Benchmark for Ag4(SeO4)I2 (Pna21)

### Volume
| source | value | notes |
|---|---|---|
| DFT (r2SCAN) | 20.01 Å³/atom | calculated |
| lab | 19.81 Å³/atom | diffraction |